{"formula": "wurtzite ZnTe", "sg": "P63mc", "case": "Ge substituting for Zn, 1 in 18", "experiment": "ZnTe (P63mc): band gap 2.3 eV (nanostructure, micro-photoluminescence of single nanowires at room temperature)", "xc": "HSE06", "theoretical maximum gap around the Fermi energy [eV]": 1.478, "theoretical E_gap (HOMO-LUMO) [eV]": 1.478}
{"formula": "Nb₂Cr₃Al", "sg": "R-3m", "case": "neutral point defect Nb_Al, supercell size: 24 atoms, reference: pure elements", "xc": "SevenNet-l3i5 (machine-learned potential)", "E_f [eV]": 1.31}
{"formula": "Ca2PoTe", "sg": "P4/mmm", "xc": "r2SCAN", "elastic-constant Debye temperature TD [K]": 223.8}
{"formula": "Mg2Sc2Au2AgZn", "sg": "P-4m2", "xc": "r2SCAN", "lattice parameter a [angstrom]": 4.694, "unit-cell parameter c [angstrom]": 6.611}